compound & symmetry & case & functional & remark & result & expt. \\
\hline
W2VHf & Cmmm & in the NbVW2 lattice & optB88-vdW & - & computed band gap 0.00 eV & - \\
MgKBN2 & I-4m2 & - & HSEsol & - & computed band gap 2.21 eV & - \\
In2LiNaSe4 & I-4 & - & GGA-PBEsol & - & K0 31 GPa & - \\
Zr3HfO8 & C222 & - & ωB97X & - & computed Eg^dir 10.88 eV & - \\
beta-W & - & (001) biaxial strain, ε = -1.5% & GGA-PBEsol & without LO-TO splitting & highest phonon wavenumber at q = 0 (without LO–TO splitting) 273 1/cm & - \\
InAl3N4 & P-43m & - & r²SCAN & - & max. Γ phonon freq. (computed cell) 702.5 1/cm; energy of mixing ΔE_mix (reference states: AlN and InN, both in space group F-43m) 61.19 meV atom⁻¹ & - \\
Pt2Si & I4/mmm & - & optB88-vdW & - & computed band gap 0.00 eV & - \\
TiMo2VSi4 & Pmm2 & - & optPBE-vdW & - & density of states N(E) averaged over approximately EF ± 0.2 eV 0.574 states/eV per atom & - \\
In3AlAs2Bi2 & P3m1 & - & vdW-DF-cx & doubtful: it includes the strain energy of another functional's geometry & ΔEf 0.00 eV atom⁻¹ & - \\
SnZnCuIr & I-4m2 & - & GGA-PBEsol & - & ΔEf -0.09 eV atom⁻¹ & - \\
Be2Li3NaTe2S2 & Cm & - & HISS & - & computed band gap 3.83 eV & - \\
Pb2VI6 & C2/m & - & LDA & - & maximum local spin moment 2.553 Bohr magnetons & - \\
antiperovskite PtMn3N & - & - & MACE-MPA-0 (machine-learned potential) & not the ground state; without LO-TO splitting & highest phonon wavenumber at q = 0 (without LO–TO splitting) 575 1/cm & - \\
AgRu2Ta & I-4m2 & - & PBEsol+SOC & - & computed band gap 0.00 eV & - \\
AlNi2Si & Fm-3m & in the Ru2AlSi lattice & SevenNet-l3i5 (machine-learned potential) & without LO-TO splitting & highest phonon wavenumber at q = 0 (without LO–TO splitting) 245 1/cm & - \\
ZnHgCd3STe4 & Cm & - & HSE & doubtful: it includes the strain energy of another functional's geometry & energy of mixing ΔE_mix (reference states: Cd4ZnSTe4 and Hg4ZnSTe4, both in space group Cm) 12.43 meV atom⁻¹ & - \\
VMo & Pm-3m & - & RPA@r2SCAN & - & ΔEf -0.09 eV atom⁻¹ & - \\
1T-PtS2 & P-3m1 & applied [1-100]–[0001] shear of +3.38% & rVV10 & - & E_strained − E_unstrained 1.762 meV atom⁻¹; shear stress τ 0.846 GPa & - \\
thortveitite (Sc2Si2O7) & C2/m & - & rigid-ion Morse (force field) & - & average volume per atom 11.7 Å^3/atom & volume 11.47 Å³/atom (diffraction) \\
MoWO4 & Imm2 & - & r²SCAN & - & computed band gap 0.00 eV & - \\
CaAgSbO4 & I-4 & on the lattice of CaAgAsO4 & GGA-PBEsol & - & mean nearest-neighbour distance 1.983 Å; avg. NN distance at the Sb site (4 neighbors) 1.882 Å & - \\
PbMg2SiSb4 & I-4 & (001) biaxial strain, ε = +1.6% & LAK & - & computed Eg^dir 0.606 eV & - \\
Ti2VGe2Si4 & C222 & - & rVV10 & - & ΔEf -0.30 eV atom⁻¹ & - \\
Al3GaN2P2 & P3m1 & (0001) biaxial strain, ε = +4.5% & MACE-MPA-0 (machine-learned potential) & - & wavenumber of the lowest-lying optical phonon at the Brillouin zone centre (negative if imaginary) 90.60 1/cm & - \\
InGa3P4 & Pm & at 6 GPa & HSE & - & computed band gap 2.00 eV & - \\
Sn2InCu4Au & Pmm2 & - & MS-B86bl & doubtful: it includes the strain energy of another functional's geometry & energy of mixing ΔE_mix (reference states: AuCu4Sn3 and AuCu4In3, both in space group Pmm2) 3.695 meV atom⁻¹ & - \\
Zn5Se2Te3 & I-4m2 & - & GGA-PBEsol & - & ΔEf -0.49 eV atom⁻¹ & - \\
Zn3Cu2Pt & P4/mmm & in the PtAu2Zn3 lattice & r2SCAN+SOC & - & density of states N(E) averaged over approximately EF ± 0.2 eV 0.267 states/eV per atom & - \\
Sc3Ni6ZnIn2 & Immm & - & r2SCAN+rVV10 & doubtful: the average over energy may be far from the value at the Fermi level itself, and can even change the other way & density of states N(E) averaged over approximately EF ± 0.4 eV 0.644 states/eV per atom & - \\
V3C2Si & P63/mmc & - & GGA-PBEsol & - & density of states N(E) averaged over approximately EF ± 0.4 eV 0.683 states/eV per atom; arithmetic mean of the Voigt and Reuss shear moduli 139.1 GPa; aggregate Young's modulus Y (VRH) 349.8 GPa; elastic constant C11 382.7 GPa; elastic constant C12 141.8 GPa; elastic constant C13 177.3 GPa & - \\
In2YKI3Cl3 & P1 & - & r2SCANh & - & average volume per atom 38.5 Å^3/atom & - \\
Zn2HgMgS4 & R3m & (0001) biaxial strain, ε = -2.4% & r2SCAN+D4 & - & computed band gap 1.32 eV & - \\